Calculations on orthorhombic ordered Hf0.25Ti0.75O2 (#21) (uniaxial [100] strain of +2.25%) with SevenNet-l3i5 (machine-learned potential) yield an energy difference ΔE with respect to the unstrained lattice of 2.673 meV per atom and a uniaxial stress (tension positive) of 3.139 GPa. With DFT (PBE), we obtain for InGa3Sb4 (Pmm2) (+5.4% shear strain between [001] and [100]) an energy difference ΔE with respect to the unstrained lattice of 9.087 meV per atom and a shearing stress of 1.748 GPa. Calculations on trigonal LiNbO3 (+1.5% biaxial strain parallel to (0001)) with HSE06@PBE yield a calculated minimum vertical band gap of 5.452 eV. When unstrained LiNbO3 (R3c) is measured, the smallest direct gap is 4.0 eV (single crystal, 298 K, direct transition). With SCAN, we obtain for cubic Tl2SiF6 (#225) a V/N of 16.8 Å³ per atom. Calculations on monoclinic Co2CuAl3 (#12) (-2.4% biaxial strain parallel to (001)) with EAM (force field) (remark: doubtful: it relaxed to a cell whose proportions differ from the given one's by over 8%) yield an energy difference ΔE with respect to the unstrained lattice of 8.149 meV per atom and a ⟨σ_∥⟩ (tension positive) of -3.854 GPa. Calculations on monoclinic LiBi2NbO6 (#6) with HSE06@PBE yield a calculated energy band gap of 3.65 eV. With HSE06@PBE, we obtain for monoclinic ordered Mg0.25Zn0.75O (#9) (-3% biaxial strain parallel to (001)) a calculated minimum vertical band gap of 3.151 eV. When Mg0.25Zn0.75O (alloy, P63mc) is measured, the band gap is 3.83 eV (film, optical absorption). With DFT (PBE), we obtain for a 2D sheet of FeSbSe4 (remark: not the ground state) a mean distance to the closest neighbouring atom of 2.502 Å, an out-of-plane distance between the outermost atoms of 3.302 Å, a lattice parameter a of 3.568 Å, a b of 6.474 Å and a mean distance between the antimony site and the 6 closest atoms of 2.817 Å. With hybrid DFT (HSE06), we obtain for BaSnF4 (P4/nmm) (-1.6% biaxial strain in the (001) plane) a calculated energy band gap of 4.52 eV. With DFT (r2SCAN), we obtain for In4GaYN6 (Cm) (remark: doubtful) a hole effective mass (harmonic mean over directions) of 1.841 m_0. With DFT (PBE), we obtain for monoclinic NbZr2TiSi4 (#6) a density of 5.495 g/cc, a mean distance to the closest neighbouring atom of 2.550 Å, a lattice parameter a of 5.189 Å, a b of 3.744 Å, a c-axis lattice parameter of 6.774 Å and a cell angle beta (conventional cell) of 90.06 °. Calculations on tetragonal ordered PbSnSe0.5Te1.5 (#123) with MACE-MPA-0 (machine-learned potential) yield a G_H of 20.16 GPa, a Hill Young's modulus E_H of 51.57 GPa, a C11 of 64.37 GPa, a C12 of 38.91 GPa, a C13 of 11.55 GPa and a C33 of 97.24 GPa. Calculations on trigonal TiCrNb2N4 (#156) (2.5 GPa) with WC yield a magnetic moment of 0.25 μB per atom. With DFT (PBEsol), we obtain for cubic Laves phase ZrNi2 a V/N of 13.5 Å³ per atom. Experimentally, ZrNi2 (Fd-3m) has a volume of 13.84 Å³/atom (diffraction). Calculations on cubic Li2InPb (#225) with MACE-MPA-0 (machine-learned potential) yield a G_H of 16.28 GPa, a Hill Young's modulus E_H of 41.19 GPa, a C11 of 41.07 GPa, a C12 of 23.22 GPa, a C44 of 24.34 GPa and a ν (Hill average) of 0.265. Calculations on Mg3Zn5Te8 (Pmm2) (Pmm2 order with 54% unlike pairs) with DFT (r2SCAN) yield an electron effective mass of 0.15 m_0. Calculations on a 2D sheet of Bi3AsSe3Te3 with hybrid DFT (HSE06) (remark: doubtful) yield an electron affinity χ of 4.66 eV. Calculations on rhombohedral HfWCSn (#160) with DFT (LDA) yield a DOS within ~0.2 eV of E_F of 0.501 states/eV per atom and an average v_F of 4.828 10⁵ m/s. With DFT (PBE), we obtain for hexagonal PtCuGa6 (#187) (remark: doubtful: it includes the strain energy of another functional's geometry) a heat of formation of -0.07 eV/atom. With DFT (PBEsol), we obtain for monoclinic Sn3Sb2Te6 (#12) ((010) biaxial strain, ε_∥ = +1.5%, ε_⊥ = 0) a mean distance to the closest neighbouring atom of 3.059 Å, a d_min(Te–first shell) of 3.028 Å and a d_max from Te to its first coordination shell of 3.208 Å. With DFT (LDA), we obtain for rhombohedral ordered Ge1.5Si1.5N4 (#146) (-0.8% biaxial strain parallel to (0001)) an energy difference ΔE with respect to the unstrained lattice of 2.532 meV per atom and a ⟨σ_∥⟩ (tension positive) of -4.355 GPa. Calculations on tetragonal Sr3ZrTi2O9 (#123) with rigid-ion Morse (force field) (remark: without LO-TO splitting) yield a highest Γ-point phonon frequency of 1021 cm⁻¹. With rev-vdW-DF2, we obtain for monoclinic SnPb3S4 (#6) a V/N of 26.1 Å³ per atom. Calculations on monoclinic Cd6ZnSeTe6 (#8) with PET-OMAD-S (machine-learned potential) yield a bulk elastic modulus of 42 GPa. With DFT (PBE), we obtain for a 2D sheet of InSbTe3 (remark: doubtful) an IP of 4.94 eV. With rev-vdW-DF2, we obtain for orthorhombic In2Al2N3P (#25) (at the lattice parameters of Ga2Al2N3P) a DOS within ~0.2 eV of E_F of 0.056 states/eV per atom. Calculations on lonsdaleite Si (uniaxial [1-100] strain of +1%) with GW (G₀W₀@PBE) yield a calculated energy band gap of 0.84 eV. As measured, unstrained Si (4-layer polytype, P63/mmc) has a band gap of 1.2 eV (optical transmission). With WC, we obtain for diamond (C) a bulk elastic modulus of 432 GPa. Measurements on it find a bulk modulus of 443 GPa (diamond). With PET-OMAD-S (machine-learned potential), we obtain for trigonal Ga3NAs2 (#156) a bulk elastic modulus of 82 GPa. With MACE-MPA-0 (machine-learned potential), we obtain for NaMn2InTe4 (I-42m) a bulk elastic modulus of 31 GPa. With PBE+D3, we obtain for cubic Sr3SbCl3 (#221) an average electronic part of the relative permittivity of 4.464, a direction-averaged n(0) of 2.113 and a refractive index difference n_e − n_o of 0.000. Calculations on fluorite HfO2 with hybrid DFT (HSE06) yield a calculated energy band gap of 5.50 eV. Measurements on HfO2 (amorphous) find a band gap of 5.7 eV (electron energy loss spectroscopy).